Calculated properties

Q: What does MS2 give for a sheet of TaWS2Se2?
A: The electronic DOS in a window of about ±0.2 eV centered on the Fermi energy is 0.487 states/eV per atom.

Q: What does PET-OMat-S (machine-learned potential) give for ZnMgSrSi2 [P4/nmm, no. 129]?
A: The mean atomic volume is 21.1 A^3/atom.

Task: estimate the DFT-PBEsol result for Hf9Ta2NbO3 [P-3m1] (-2.25% uniaxial strain along [0001]).
Answer: mean atomic volume 16.8 A^3/atom

Task: estimate the DFT-PBEsol result for B20 MnSi [P213, no. 198] (under biaxial strain of -1% in the (110) plane).
Answer: mean atomic volume 11.1 A^3/atom
When unstrained MnSi (P213) is measured, the volume is 11.84 Å³/atom (diffraction).

Task: estimate the DFT-r2SCAN result for Ni2P [I4/mcm, no. 140] (cell parameters taken from Ni2B).
Answer: mean nearest-neighbor separation 2.120 angstrom and ⟨dNN⟩ (P site, 10-fold coordination) 2.122 angstrom

Q: What does PBEsol+SOC give for CoHoC [P42/mmc, no. 131] (under 2.5 GPa pressure)?
A: The electronic DOS in a window of about ±0.2 eV centered on the Fermi energy is 1.573 states/eV per atom, the maximum local spin moment is 3.591 μB and the largest magnitude of the atomic orbital moment μL is 4.002 μB.

Task: estimate the DFT-PBEsol result for Au7PtTi [Imm2, no. 44] (remark: doubtful: it relaxed to a cell whose proportions differ from the given one's by over 8%).
Answer: compression modulus 175 GPa

Q: What does PBEsol+DMFT give for CoVGe [Pnma, no. 62] (under biaxial strain of +2% in the (100) plane)?
A: The max. long-lived d moment (PM state) is 0.476 μB, the largest instantaneous d-shell magnetic moment is 1.986 μB and the mass enhancement factor is 1.506.